First-principles data

ordered In0.75Ga0.25As (Amm2, orthorhombic) / r²SCAN50 / calculated band gap: 2.98 eV; vs experimental value: In0.75Ga0.25As (alloy, F-43m): band gap = 0.57 eV (13 K, photoluminescence)
AuIO2Pb2 (R-3m, rhombohedral) / r²SCAN / volumetric mass density: 8.574 g/cm³ / average distance from each atom to its closest neighbor: 2.395 Å / cell parameter a: 4.041 Å / c lattice constant: 31.65 Å / average Pb-site bond length (3 nearest neighbors): 2.438 Å
Fe2N (Pbcn) / SCAN / DOS near E_F (about ±0.4 eV): 0.929 states/eV per atom / near-E_F spin polarization: -28.42 % / maximum atom-resolved spin moment: 1.972 μ_B; vs experimental value: ordered moment = 0.06 μB (for Fe, average moment per Fe)
Ruddlesden–Popper O7Sr3V2 / GGA-PBEsol / net magnetization: 0.01 μ_B/atom
Co5Mn3 (Pmm2, orthorhombic) / GGA-PBEsol / V/N: 10.0 Å3/atom
BiSbSc2Ti2 (Cmcm, orthorhombic) / HSE (remark: doubtful: it includes the strain energy of another functional's geometry) / ΔH_f: -0.64 eV per atom
Cr4InNiSe8 (F-43m, cubic) / PBEsol+DMFT / largest paramagnetic-state d-shell local moment at long times: 3.165 μ_B / largest unscreened (instantaneous) d-shell local moment: 3.394 μ_B
InN8ScY6 (P2/m, monoclinic) / r²SCAN+rVV10 / V/N: 13.9 Å3/atom